Calculated properties

PBEsol+SOC gives La2AgMg (space group Amm2) (remark: doubtful) a density of states within about 0.2 eV of the Fermi level of 0.938 states/eV per atom. HSE06 gives BaMnSO (space group P21/m) a highest zone-centre vibration of the computed cell of 645.9 cm⁻¹. r²SCAN gives YTi2TaO8 (space group I-4m2) a hole mass (harmonic mean over directions) of 5.160 m_e. PBEsol gives HfTi2V6Mn3 (space group Immm) (-3.6% biaxial strain in the (001) plane, other dimensions held) (remark: without LO-TO splitting) a top optical phonon of 341 cm-1. PBEsol gives Hg3SeTe2 (space group Pmm2) a volume of 32.5 Å³/atom. HSE06 gives WCoAl5 (space group P4/mmm) (remark: without LO-TO splitting) a top optical phonon of 388 cm-1. PET-OMAD-S+D3(BJ) (machine-learned potential) gives Sc3In3ZrSe8 (space group R-3m) an energy of formation of -1.20 eV/atom. LDA gives BaAl2S4 (space group Ama2) (remark: doubtful: it includes the strain energy of another functional's geometry) an energy of formation of -1.52 eV/atom. HSE06 predicts that CdO (space group R3m) has a calculated smallest direct gap of 1.068 eV. In the lab, CdO (rocksalt, Fm-3m) shows a smallest direct gap of 2.35 eV (direct optical gap). vdW-DF3-opt1 gives K2ScH5 (space group P4/mmm) a hole mass (harmonic mean over directions) of 2.597 m_e, a shear modulus (Hill average) of 9.67 GPa, a Young's modulus (Hill average) of 24.19 GPa, an elastic constant C11 of 31.23 GPa and an elastic constant C12 of 2.33 GPa. SCAN+rVV10 gives Zr2Ti2Ru (space group R-3m) an energy of formation of -0.38 eV/atom. HSE06 gives LiScRhP (space group F-43m) an energy of formation of -1.03 eV/atom. PBEsol gives In2O3 (space group P63/mmc) a volume of 13.5 Å³/atom. As measured, In2O3 (R-3c) has a volume of 12.61 Å³/atom (diffraction). HSE12 predicts that NiAs-type MgSe (biaxially strained by +1.5% in the (0001) plane) has a calculated smallest direct gap of 3.562 eV, an energy relative to the unstrained cell of 4.313 meV/atom and a mean in-plane stress, positive in tension of 2.279 GPa. Measurements on unstrained MgSe (zinc blende, F-43m) find a band gap of 4.05 eV (300 K). PBEsol gives FeNi2HgN (space group P4/mmm) (fixed FeNi2ZnN cell) a lowest optical phonon at the zone centre (negative if imaginary) of 144.9 cm⁻¹. PBEsol gives NbNiSi (space group P63mc) a phonon-limited resistivity at 300 K of 82.9 μΩ cm.